1. PbSnS2 (P21/m), temperature: 600, bands: hse06, carriers: holes, doping: 19: perturbation theory (r2SCAN) electronic relative permittivity εel provided to AMSET 12.0
2. (112) SiW2 surface (I4/mcm): r2SCAN+rVV10 work function Φ 4.4 eV
3. AuLaO (P4/nmm): r2SCAN rigidity modulus 15 GPa, E-modulus 43 GPa
4. Co2GaLi3O6 (P-3m1): r2SCAN+U rigidity modulus 100 GPa, E-modulus 248 GPa
5. Bi2In2Te5 (P-3m1): r2SCAN+rVV10, for the best-conducting or the mean polarisation (remark: above a zero of ε1 at 0.31 eV that is too damped to count) lowest plasmon resonance energy (max-conductivity or avg. polarization) 15.31 eV
6. RuZn3 (I4/mmm): r2SCAN magnetic moment 0.0 μB/atom
7. CuPN2 (I-42d): BSE on r2SCAN nitrogen K-edge XANES linear dichroic signal 0.71 Mb, E_CBM − E_peak for the first N K-edge XANES peak (BSE) -1.1 eV
8. Ga3Hf2Ni (R-3m): PBEsol mass per unit volume 11.18 g/cc, ΔE vs. competing phases 70 meV atom⁻¹, DOS at EF 0.71 per eV per atom
9. TaAl5 (P6322): rev-vdW-DF2 average volume per atom 16 Å3/atom
10. cristobalite-type AsBO4 (I-4): a thermal average over PBEsol's bands (fitted to HSE06's) electron conductivity effective mass (HSE06) 0.652 m_e
11. Ca3PN (Pm-3m): phonons at Γ and the response to a field (r2SCAN+rVV10) εs (AMSET input) 38.5, effective phonon energy for polar optical scattering 40 meV
12. Sc2O2S (P63/mmc): TASK calculated difference between the minimum direct gap and the fundamental gap with the TASK functional 0.73 eV
13. Au2GeNiO4 (P2/m): r2SCAN+U maximum on-site magnetic moment 1.68 Bohr magnetons, magnetisation μ0M 0.00 T, magnetic energy difference ΔE = E_other − EFM (lowest-energy other order) -5 meV per magnetic atom
14. (11-1) ordered CuAlSe1.5S0.5 surface (C2): r2SCAN+rVV10 surface energy per unit area 0.7 J/m²
15. Se2Si (P21/c): HSE06+D3 average volume per atom 25 Å3/atom [experimental value: Se2Si (Ibam): volume 28.25 Å³/atom (diffraction)]
16. BS4Y5 (I4/m): LDA reflectivity at 58.4 nm (TDDFT) 2.58 %, reflectivity at 30.4 nm (TDDFT) 1.64 %, absorption length at 58.4 nm (TDDFT) 28.2 nm, absorption length at 30.4 nm (TDDFT) 17.2 nm